According to r2SCAN meta-GGA, Er₄Y₃Ir₂Po₂ (Imm2) has a volume of 27 Å³/atom.
According to r2SCAN+U, LiMoF₄ (I4₁md) has a volume of 12 Å³/atom.
According to r2SCAN+rVV10, Cs3Rb3Ta2Te10 (P-62m) has a volume of 38 Å³/atom.
According to GGA-PBE, zirconium dodecaboride (ZrB₁₂) (Fm3̄m) has a volume of 8 Å³/atom. In the lab, ZrB12 (Fm-3m) shows a volume of 7.82 Å³/atom (293 K, diffraction).
According to HSE06 hybrid DFT, NaCuNiF6 (R3) has a volume of 12 Å³/atom.
At the GGA-PBE level, Mg₂AuIn₂ (Cmmm) shows a volume of 22 Å³/atom.
At the r2SCANh level, KMnO₂ (P2₁/m) shows a volume of 14 Å³/atom.
At the r2SCAN meta-GGA level, TiAuAl (F4̄3m) shows a volume of 19 Å³/atom.
According to r2SCAN meta-GGA, calcium indium sulfide (CaIn₂S₄) (Imma) has a volume of 24 Å³/atom. As measured, CaIn2S4 (Fd-3m) has a volume of 22.33 Å³/atom (diffraction).
At the r2SCAN meta-GGA level, Hf₂TcCu (Fm3̄m) shows a volume of 17 Å³/atom.
At the r2SCAN meta-GGA level, SmPd₂Ge (Pnma) shows a volume of 19 Å³/atom.
According to r2SCAN meta-GGA, Mg₂AlSi₂N₅ (Cc) (spin-paired calculation) has a volume of 11 Å³/atom.
According to r2SCAN+D4, P₂Br₇Cl₁₁ (P1) has a volume of 32 Å³/atom.
According to r2SCAN meta-GGA, Nb₂Ni₂In (P4/mbm) has a volume of 15 Å³/atom.
According to r2SCAN+rVV10, CsLiRu₂O₆ (P3̄1m) has a volume of 16 Å³/atom.
According to r2SCAN meta-GGA, CdFeS₂ (I4̄2d) has a volume of 22 Å³/atom.